Calculated properties

## monoclinic Cu2Y2Mg2As3P (space group Cm)
r2SCAN results
lattice constant a: 15.37 Å
lattice constant b: 4.132 Å
lattice constant c: 7.154 Å
density: 5.030 g/cm³
mean distance to the nearest neighbour: 2.585 Å
β of the conventional cell: 117.7 °

## Nb5Mo (space group Cmmm), -2.4% uniaxial strain along [010]
r2SCAN results
lattice constant a: 4.725 Å
lattice constant b: 13.58 Å
lattice constant c: 3.281 Å
density: 8.839 g/cm³
mean distance to the nearest neighbour: 2.771 Å
shortest distance from Mo to its first shell of neighbours: 2.739 Å

## tetragonal Pd2ZrSr (space group P4/mmm), -1.5% (001) biaxial strain
r2SCAN results
lattice constant a: 3.399 Å
mean distance to the nearest neighbour: 2.938 Å
shortest distance from Zr to its first shell of neighbours: 2.806 Å
longest distance from Zr to its first shell of neighbours: 2.806 Å

## tetragonal Ga2GeS (space group I-42d), pressure: 4 GPa
HSE06 results
lattice constant a: 5.499 Å
lattice constant c: 11.16 Å
density: 4.803 g/cm³
mean distance to the nearest neighbour: 2.388 Å
mean distance from the S site to its 4 nearest neighbours: 2.404 Å

## rhombohedral Mg2SSe (space group R-3m)
r2SCAN results
lattice constant a: 3.768 Å
lattice constant c: 18.47 Å
density: 3.502 g/cm³
mean distance to the nearest neighbour: 2.648 Å
shortest distance from Mg to another atom: 2.631 Å

## orthorhombic SrN6 (space group Fddd), pressure: 5 GPa
HSE06 results
lattice constant a: 5.991 Å
lattice constant b: 11.43 Å
lattice constant c: 11.16 Å
density: 2.984 g/cm³
mean distance to the nearest neighbour: 1.364 Å
shortest distance from Sr to its first shell of neighbours: 2.589 Å
expt.: SrN6 (Fddd) at ambient pressure: density = 2.73 g/cm³; SrN6 (Fddd): a = 6.12, b = 11.546, c = 11.826 Å (single crystal, single-crystal X-ray diffraction, on the paper's own axes)

## orthorhombic Ni2Nb (space group Immm), +3.6% (001) biaxial strain
r2SCAN results
lattice constant a: 2.905 Å
lattice constant b: 3.614 Å
lattice constant c: 7.671 Å
density: 8.672 g/cm³
mean distance to the nearest neighbour: 2.538 Å
shortest distance from Ni to its first shell of neighbours: 2.538 Å

## tetragonal silver monoxide (space group P42/mmc)
r2SCAN results
lattice constant a: 3.236 Å
lattice constant c: 5.545 Å
density: 7.084 g/cm³
mean distance to the nearest neighbour: 2.131 Å
expt.: AgO (P21/c): density = 7.5 g/cm³ (298 K)

## trigonal SnTiZrSe6 (space group P3m1), +1% uniaxial strain parallel to [0001]
HSE06+D3 results
lattice constant a: 3.716 Å
lattice constant c: 18.99 Å
density: 5.350 g/cm³
mean distance to the nearest neighbour: 2.643 Å
shortest distance from Se to its first shell of neighbours: 2.583 Å
longest distance from Se to its first shell of neighbours: 2.674 Å

## tetragonal Sn2SiGeO8 (space group I-4m2)
r2SCAN results
lattice constant a: 6.518 Å
lattice constant c: 6.210 Å
density: 5.869 g/cm³
mean distance to the nearest neighbour: 1.751 Å

## triclinic Bi5SbWO12 (space group P1), +3% (010) biaxial strain
r2SCAN results
lattice constant a: 6.952 Å
lattice constant b: 6.700 Å
lattice constant c: 7.087 Å
density: 8.335 g/cm³
mean distance to the nearest neighbour: 2.029 Å
shortest distance from Bi to its first shell of neighbours: 2.108 Å

## ZnCd4S2Se3 (space group R3m), +2% biaxial strain in the (0001) plane
HSE06 results
lattice constant a: 4.281 Å
lattice constant c: 51.12 Å
density: 5.010 g/cm³
mean distance to the nearest neighbour: 2.562 Å
shortest distance from Cd to its first shell of neighbours: 2.545 Å
longest distance from Cd to its first shell of neighbours: 2.657 Å

## rhombohedral Al5Ga2As5Sb2 (space group R3m)
r2SCAN results
lattice constant a: 4.107 Å
lattice constant c: 70.47 Å
density: 4.318 g/cm³
mean distance to the nearest neighbour: 2.489 Å

## tetragonal YMg5 (space group P4/mmm)
r2SCAN results
lattice constant a: 3.546 Å
lattice constant c: 11.51 Å
density: 2.414 g/cm³
mean distance to the nearest neighbour: 3.111 Å

## rhombohedral Al2InBAs4 (space group R3m)
r2SCAN results
lattice constant a: 3.950 Å
lattice constant c: 39.08 Å
density: 4.521 g/cm³
mean distance to the nearest neighbour: 2.344 Å

## trigonal GaIn2As2Sb (space group P3m1), -0.8% uniaxial strain parallel to [0001]
r2SCAN results
lattice constant a: 4.332 Å
lattice constant c: 10.57 Å
density: 5.521 g/cm³
mean distance to the nearest neighbour: 2.586 Å
shortest distance from Ga to its first shell of neighbours: 2.451 Å
longest distance from Ga to its first shell of neighbours: 2.593 Å

## MgZnPb2Br8 (space group C2/m), -1.5% uniaxial strain along [010]
r²SCAN+D3(BJ) results
lattice constant a: 12.59 Å
lattice constant b: 7.864 Å
lattice constant c: 9.440 Å
density: 5.215 g/cm³
mean distance to the nearest neighbour: 2.724 Å
shortest distance from Mg to its first shell of neighbours: 2.701 Å

## orthorhombic GaB4P4Sb (space group Imm2)
r2SCAN results
lattice constant a: 3.412 Å
lattice constant b: 3.415 Å
lattice constant c: 24.74 Å
density: 4.132 g/cm³
mean distance to the nearest neighbour: 2.064 Å

## tetragonal Al4NPAs2 (space group P-42m), -1% (001) biaxial strain
HSE06 results
lattice constant a: 5.223 Å
lattice constant c: 5.333 Å
density: 3.455 g/cm³
mean distance to the nearest neighbour: 2.142 Å
shortest distance from N to its first shell of neighbours: 1.995 Å
longest distance from N to its first shell of neighbours: 1.995 Å

## trigonal lanthanum lutetium oxide (space group P3m1), pressure: 3 GPa
PBEsol results
lattice constant a: 3.731 Å
lattice constant c: 5.796 Å
density: 8.599 g/cm³
mean distance to the nearest neighbour: 2.259 Å
shortest distance from La to its first shell of neighbours: 2.311 Å
longest distance from La to its first shell of neighbours: 2.588 Å

## orthorhombic NiSbO2 (space group C2221)
r2SCAN results
lattice constant a: 5.170 Å
lattice constant b: 8.566 Å
lattice constant c: 4.926 Å
density: 6.469 g/cm³
mean distance to the nearest neighbour: 2.021 Å
shortest distance from O to its first shell of neighbours: 2.020 Å

## monoclinic Pt2RbKCs2C4 (space group Cm)
HSE06 results
lattice constant a: 14.17 Å
lattice constant b: 5.535 Å
lattice constant c: 9.589 Å
density: 4.966 g/cm³
mean distance to the nearest neighbour: 2.192 Å
β of the conventional cell: 132.6 °

## rhombohedral ScRbSe2 (space group R-3m)
r2SCAN results
lattice constant a: 4.024 Å
lattice constant c: 23.67 Å
density: 4.328 g/cm³
mean distance to the nearest neighbour: 2.911 Å

## tetragonal Ir2MoMg (space group P4/mmm)
PBEsol results
lattice constant a: 2.839 Å
lattice constant c: 7.320 Å
density: 14.20 g/cm³
mean distance to the nearest neighbour: 2.697 Å

## tetragonal Ga2PdCaGe (space group I4mm)
r2SCAN results
lattice constant a: 4.102 Å
lattice constant c: 11.34 Å
density: 6.238 g/cm³
mean distance to the nearest neighbour: 2.634 Å

## hexagonal Ga2PtRhTi2 (space group P-6m2)
r2SCAN results
lattice constant a: 4.388 Å
lattice constant c: 5.336 Å
density: 9.949 g/cm³
mean distance to the nearest neighbour: 2.555 Å
shortest distance from Ti to its first shell of neighbours: 2.599 Å
longest distance from Ti to its first shell of neighbours: 2.879 Å

## monoclinic La4PSbBi2 (space group P2/m)
r2SCAN results
lattice constant a: 7.947 Å
lattice constant b: 4.575 Å
lattice constant c: 7.964 Å
density: 6.844 g/cm³
mean distance to the nearest neighbour: 3.190 Å
β of the conventional cell: 109.3 °

## Cr3Si-type PtTi3
r2SCAN results
lattice constant a: 5.022 Å
density: 8.880 g/cm³
mean distance to the nearest neighbour: 2.585 Å
shortest distance from Ti to its first shell of neighbours: 2.511 Å
longest distance from Ti to its first shell of neighbours: 3.075 Å
expt.: a = 5.024 Å (A15)

## Ta4NbW (space group C2/m), +1.6% biaxial strain in the (010) plane
r2SCAN results
lattice constant a: 10.56 Å
lattice constant b: 3.211 Å
lattice constant c: 6.683 Å
density: 15.47 g/cm³
mean distance to the nearest neighbour: 2.810 Å
shortest distance from Nb to its first shell of neighbours: 2.847 Å

## tetragonal SnCeO4 (space group P4/mmm)
HSE06 results
lattice constant a: 3.704 Å
lattice constant c: 5.259 Å
density: 7.430 g/cm³
mean distance to the nearest neighbour: 2.244 Å
shortest distance from Ce to its first shell of neighbours: 2.314 Å
longest distance from Ce to its first shell of neighbours: 2.314 Å

## wurtzite-derived Mg2SbN3 (space group Cmc21)
r2SCAN results
lattice constant a: 10.26 Å
lattice constant b: 5.897 Å
lattice constant c: 5.357 Å
density: 4.354 g/cm³
mean distance to the nearest neighbour: 2.006 Å
mean distance from Sb to its 4 nearest neighbours: 1.997 Å

## tetragonal In2ScYN4 (space group P4mm)
HSE06 results
lattice constant a: 3.326 Å
lattice constant c: 9.228 Å
density: 6.824 g/cm³
mean distance to the nearest neighbour: 2.258 Å
shortest distance from Y to its first shell of neighbours: 2.339 Å
longest distance from Y to its first shell of neighbours: 2.390 Å